compound & space group & case & measured & method & remark & result \\
\hline
BST50 & Fm-3m & +1% biaxial strain in the (001) plane & - & r2SCAN meta-GGA & - & ρ 5.507 g/cc; average distance from each atom to its closest neighbor 2.146 Å; min. Ba–1NN distance 2.803 Å; longest center-to-vertex distance in the Ba coordination polyhedron 2.826 Å; strain component in the direction normal to (001) -0.644 % \\
CdZnO2 & P3m1 & - & - & GGA-PBEsol & - & length of lattice vector a 3.382 Å; unit cell dimension c 16.89 Å; ρ 6.245 g/cc; average distance from each atom to its closest neighbor 2.033 Å \\
potassium & Im-3m & - & C44 1.9 GPa (bcc, 298 K), Poisson's ratio 0.35 (bcc, 298 K, annealed) & GGA-PBEsol & - & C$_{44}$ 2.91 GPa; Poisson's ratio ν$_{H}$ in the Hill approximation 0.339 \\
manganese(II) sulfide & P6$_{3}$/mmc & -2.4% uniaxial strain along [0001] & - & GGA-PBE & doubtful & density of electronic states g(E) within roughly 0.2 eV on either side of the Fermi level 0.085 states/eV per atom \\
C11b Cr2Al & I4/mmm & - & - & CHGNet 0.3.0 (machine-learned potential) & without LO-TO splitting & ω$_{max}$(Γ) 322 1/cm \\
fluorite-type titanium hydride & - & +2.4% uniaxial strain along [111] & unstrained TiH2 (Fm-3m): volume 7.25 Å³/atom (diffraction) & DFT-LDA & - & volume 6.8 Å^3/atom \\
HfTaC$_{2}$ & C2/m & P4/mmm order & - & r2SCAN meta-GGA & - & volume 11.7 Å^3/atom \\
Ga$_{4}$P$_{3}$N & Cm & +2.4% biaxial strain in the (010) plane, other dimensions held & - & GFN1-xTB (tight binding) & - & elastic strain energy 11.85 meV atom⁻¹; direction-averaged in-plane stress σ$_{ip}$ (positive for tension) 3.706 GPa \\
Cd$_{7}$Sn & P4/mmm & +1.5% shear strain between [001] and [100] & - & GGA-PBEsol & doubtful & elastic strain energy -0.219 meV atom⁻¹ \\
ordered InP$_{0.5}$Sb$_{0.5}$ & P-4m2 & - & - & GGA-PBEsol & - & volume 29.8 Å^3/atom \\
ordered ZnS$_{0.875}$Se$_{0.125}$ & Fmm2 & - & - & HSE06 hybrid DFT & doubtful & theoretical min. direct gap 1.759 eV \\
ordered Hg$_{0.25}$Zn$_{0.75}$Se & P3m1 & - & - & Stillinger-Weber (force field) & - & modulus of rigidity (Hill average) 25.21 GPa; Young's modulus (Voigt–Reuss–Hill average) 66.56 GPa; C$_{11}$ 104.3 GPa; C$_{12}$ 47.43 GPa; C$_{13}$ 40.06 GPa; C$_{33}$ 92.69 GPa \\
KLiNb2O6 & R32 & at 12 GPa & - & GGA-PBE & - & volume 11.4 Å^3/atom \\
fluorite-type cobalt disilicide & - & at 3 GPa & - & GGA-PBE & without LO-TO splitting & ω$_{max}$(Γ) 345 1/cm \\
TaSiC2 & P-4m2 & - & - & SevenNet-l3i5 (machine-learned potential) & - & C$_{44}$ 36.30 GPa \\
vanadium(III) oxychloride & Pmmn & - & volume 16.44 Å³/atom (diffraction) & rev-vdW-DF2 & - & volume 16.2 Å^3/atom \\
Ti2Ni2GeSi & P21/m & +1% biaxial strain in the (010) plane & - & DFT-LDA & doubtful: the average over energy may be far from the value at the Fermi level itself, and can even change the other way & density of electronic states g(E) within roughly 0.4 eV on either side of the Fermi level 0.559 states/eV per atom \\
ScPbSbBr$_{2}$ & P-6m2 & - & - & r2SCAN+rVV10 & - & m$_{e}$* 0.43 m0 \\
defect chalcopyrite CdAl$_{2}$Te$_{4}$ & - & - & - & DFT-LDA & - & volume 30.5 Å^3/atom \\
Ag$_{3}$Cl$_{2}$Br & I4/mmm & - & - & GGA-PBEsol & - & compression modulus 55 GPa \\
CuSnO2 & P4mm & - & - & DFT-LDA & - & volume 14.9 Å^3/atom \\
FePdB & Cm & - & - & GGA-PBE & - & ρ 8.926 g/cc; average distance from each atom to its closest neighbor 2.139 Å; length of lattice vector a 7.574 Å; b-axis length 4.568 Å; unit cell dimension c 7.445 Å; angle between the a and c axes of the conventional cell 90.59 ° \\
TiNbRu$_{2}$ & P4/mmm & - & - & WC & - & density of electronic states g(E) within roughly 0.2 eV on either side of the Fermi level 0.900 states/eV per atom; average Fermi velocity 3.417 10⁵ m/s \\
NaCl-type sodium iodide & - & - & - & GGA-PBE & - & m$_{e}$* 0.27 m0 \\